First-principles data

compound, symmetry, case, method, remark, result, measured
BaCuAlSi2, I-4m2, +1.6% uniaxial strain along [001], DFT-r2SCAN, -, frequency of the lowest Γ-point optical mode (negative values denote imaginary frequencies) 29.59 cm^-1, -
CsPN2, Fd-3m, -, DFT (LDA), -, volume 13.5 Å³/atom, -
Y2AgAuTe, P-6m2, at 1.5 GPa, TM, -, density of electronic states g(E) within roughly 0.2 eV on either side of the Fermi level 1.027 states/eV per atom, -
Ba2SrCaSb2, P-4m2, -, DFT-r2SCAN, -, volume 39.1 Å³/atom, -
Sr2LaRuO6, R-3, -, DFT-PBEsol, not the ground state; doubtful: the gap is so narrow that the bands may be inverted, orientationally averaged effective hole mass (harmonic average) 3.539 m₀, -
CdSnO3, P21/m, "-2.25% uniaxial strain along [010], other dimensions held", DFT-r2SCAN, -, "frequency of the lowest Γ-point optical mode (negative values denote imaginary frequencies) 55.47 cm^-1; orientationally averaged electronic relative permittivity ε_r,∞ 3.954; direction-averaged n(0) 1.988", -
AgPbF6, P-1, -, DFT-PBEsol, doubtful, volume 17.1 Å³/atom, -
Rb6Au4BrCl, I4/mmm, -, DFT-PBEsol, -, frequency of the lowest Γ-point optical mode (negative values denote imaginary frequencies) 11.01 cm^-1, -
MgAg2SiS4, I-4, -, AK13, -, orientationally averaged effective hole mass (harmonic average) 1.584 m₀, -
Li2AcAlTe2SeS, Cm, -, DFT-r2SCAN, -, electron band mass 0.69 m₀, -
Ti3C2Ge MAX phase, -, -1.6% biaxial strain in the (0001) plane, DFT-HSE06, -, calculated energy gap 0.00 eV, "unstrained Ti3C2Ge (MAX phase, P63/mmc): band gap = 0 eV (a metal, no gap)"
La2MnO4, I4/mmm, -, DFT-HSE06, not the ground state; doubtful, calculated energy gap 0.36 eV, -
Ti3NbCN3, Pmm2, -, DFT (LDA), doubtful: it includes the strain energy of another functional's geometry, E_f -1.92 eV atom⁻¹, -
Cu4MnSe4, I-42m, at 4 GPa, DFT-r2SCAN, -, calculated energy gap 0.00 eV, -
La2CoGa, R3m, -, BEEF-vdW, doubtful: it relaxed to a cell whose proportions differ from the given one's by over 8%, E_f -0.29 eV atom⁻¹, -
ordered InP0.875As0.125, F-43m, -, DFT-PBEsol, -, E_f -0.20 eV atom⁻¹, -
GaAlTeS, P3m1, -0.8% biaxial strain in the (0001) plane, DFT (LDA), -, volume 24.7 Å³/atom, -
Ti4TaC4, I4/m, -, r²SCAN+SOC, -, volume 11.4 Å³/atom, -
RuIr2CuAl4, P4mm, -, r²SCAN+D3(BJ), -, density of electronic states g(E) within roughly 0.2 eV on either side of the Fermi level 0.224 states/eV per atom, -
Br2ICl, C2/m, +3% biaxial strain in the (001) plane, HSE06+D3, -, volume 38.3 Å³/atom, -
Cd2PbS2Te, I-4m2, -, DFT-HSE06, -, volume 32.0 Å³/atom, -
CsKRb2Ag4Te4, I4mm, -, r²SCAN+D4, -, electron band mass 0.19 m₀, -
BaPdO3, Pm-3m, -, DFT-r2SCAN, -, E_f -1.49 eV atom⁻¹, -
ZnAsS3, C2/m, +1.5% biaxial strain in the (001) plane, r²SCAN+D3(BJ), -, frequency of the lowest Γ-point optical mode (negative values denote imaginary frequencies) 49.01 cm^-1, -
LaAu2Zn2, I4/mmm, +0.5% uniaxial strain along [001], DFT-PBEsol, -, calculated energy gap 0.00 eV, -
NaLiCdTiO4, I-4, -3% biaxial strain in the (001) plane, DFT-PBEsol, -, total energy per atom referenced to zero strain 3.859 meV/atom; mean in-plane stress (negative in compression) -1.622 GPa, -
LiMgBi, R-3m, -, DFT-r2SCAN, -, orientationally averaged effective hole mass (harmonic average) 0.192 m₀; isotropic shear modulus μ (Hill approximation) 23.15 GPa; VRH Young's modulus 55.94 GPa; ν_VRH 0.208; longitudinal sound speed in the polycrystalline material 3.509 km s⁻¹, -
Cs2SrMgBi2, P-4m2, -, AM05, without LO-TO splitting, highest-frequency Γ mode without LO–TO splitting 175 cm^-1, -
Hf5Cr, P4/mmm, -, OFR2, -, magnetic moment 0.39 Bohr magnetons per atom, -
In3TiAl2Sb6, Pmm2, -, PBEsol+SOC, -, magnetic moment 0.08 Bohr magnetons per atom, -
FeRhF6, R-3, -, BLYP, -, magnetic moment 0.62 Bohr magnetons per atom, -
GeS2, P3121, +0.75% biaxial strain in the (0001) plane, DFT-PBEsol, -, volume 22.9 Å³/atom, unstrained GeS2 (I-42d): volume = 22.88 Å³/atom (diffraction)